Computed values

Mg2Pb [Fm-3m]
functional: PBE
stiffness matrix element C33: 59.6 GPa
stiffness matrix element C44: 25.7 GPa
stiffness matrix element C66: 25.7 GPa
experimental value: C44 = 30.9 GPa

hcp cadmium
functional: LDA
G_iso: 27.1 GPa
isotropic Young's modulus: 71.8 GPa
ν_iso: 0.324
stiffness matrix element C11: 140 GPa
stiffness matrix element C12: 60.3 GPa
stiffness matrix element C13: 51.2 GPa
experimental value: shear modulus = 24.1 GPa, Young's modulus = 62.6 GPa (hcp), Poisson's ratio = 0.3 (isotropic), C11 = 116 GPa (hcp, single crystal), C12 = 39.5 GPa (hexagonal, single crystal, 300 K), C13 = 40.6 GPa (hcp, single crystal)

hexagonal iron germanide [P6/mmm, no. 191]
functional: r2SCAN0
Fe spin magnetic moment m_s: 3.05 μ_B
experimental value: ordered moment = 1.7 μB (for Fe, roughly)

spinel iron chromium sulfide [Fd-3m, no. 227]
functional: vdW-DF3-opt2
Fe spin magnetic moment m_s: 2.81 μ_B
Cr spin magnetic moment m_s: 2.49 μ_B
experimental value: ordered moment = 4.2 μB (powder, for Fe, neutron diffraction), ordered moment = 2.9 μB (for Cr, 4.2 K, neutron powder diffraction)

smithsonite (zinc carbonate)
functional: rev-vdW-DF2
volume per atom: 9.5 Å3/atom
experimental value: volume = 9.39 Å³/atom (diffraction)

aluminium chloride [C2/m, no. 12]
functional: HSE06
calculated bandgap: 6.94 eV

matlockite-type SrClF [P4/nmm]
functional: revPBE+D3
calculated bandgap: 6.04 eV

bromargyrite (silver bromide), r2SCAN-optimized structure
functional: HSE06
remark: on the structure from r²SCAN
ion-clamped dielectric constant: 4.87
experimental value: electronic permittivity = 4.6

rock-salt HfN [Fm-3m], on the r2SCAN structure
functional: RPA
cohesive energy per atom: 7.33 eV atom⁻¹
experimental value: cohesive energy = 371 kcal/mol

La3Ni [Pnma]
functional: vdW-DF-cx
enthalpy of formation: -0.18 eV atom⁻¹
experimental value: formation enthalpy = -52.1 kJ/mol, or -0.135 eV/atom

scheelite-type PbWO4 [I41/a]
functional: PET-MAD (a learned potential that was trained on r2SCAN), at its own relaxed structure and not DFT's
volume per atom: 15.0 Å3/atom
experimental value: volume = 14.99 Å³/atom (290 K, diffraction)

CrNaO6Si2 pyroxene
functional: HSEsol
calculated bandgap: 4.81 eV

calcium metagermanate perovskite [Pnma, no. 62]
functional: revPBE
enthalpy of formation: -2.03 eV atom⁻¹
experimental value: CaGeO3 (P-1): formation enthalpy = -1280 kJ/mol, or -2.66 eV/atom (298 K, thermochemical tables)

lanthanum rhodate [Pnma, no. 62]
functional: optB86b-vdW
enthalpy of formation: -2.32 eV atom⁻¹

GeP4Rb4Se12 [Pca2_1, no. 29]
functional: HSEsol
calculated smallest direct band-gap energy E_g,dir: 2.41 eV

gamma-CuBr [F-43m], on the r2SCAN structure
functional: PBE0
calculated smallest direct band-gap energy E_g,dir: 2.88 eV
experimental value: band gap = 3.0 eV

potassium peroxide [Cmce, no. 64]
functional: HSEsol
calculated smallest direct band-gap energy E_g,dir: 4.20 eV

hexagonal close-packed zirconium
functional: r2SCAN+D3
stiffness matrix element C33: 174 GPa
stiffness matrix element C44: 33.0 GPa
stiffness matrix element C66: 46.3 GPa
experimental value: C33 = 164.9 GPa (α, hcp, single crystal, 292.85 K, adiabatic), C44 = 32 GPa (hcp, single crystal, 298 K), C66 = 35.3 GPa (α, single crystal, 298 K)

barite-type barium chromate
functional: B3LYP
calculated smallest direct band-gap energy E_g,dir: 4.80 eV
experimental value: band gap = 2.6 eV

fluorite zirconium dioxide
functional: r2SCAN+D4
NAC-corrected ω_max at Γ: 669 1/cm
wavenumber of the LO mode at the zone centre: 669 1/cm
experimental value: zone-centre LO phonon = 680 cm⁻¹ (fluorite)

chalcopyrite copper indium telluride
functional: vdW-DF3-opt2
enthalpy of formation: -0.22 eV atom⁻¹
experimental value: formation enthalpy = -107.1 kJ/mol

wurtzite beryllium oxide
functional: BEEF-vdW
bulk modulus B_0: 209 GPa
experimental value: bulk modulus = 220 GPa (room temperature or extrapolated to static limit)

tetragonal potassium hydrogen difluoride
functional: PET-OMat, harmonic, on a structure that the potential relaxed and DFT didn't
remark: without LO-TO splitting
highest Γ-point phonon frequency: 1505 1/cm
experimental value: highest zone-centre phonon = 1450 cm⁻¹ (infrared absorption between 90 and 293 K)

Rb4Ge(P2S6)2 [C2/c]
functional: RPBE
lattice parameter a: 13.850 Å
lattice parameter b: 8.763 Å
c: 25.257 Å
crystallographic angle β: 104.37 °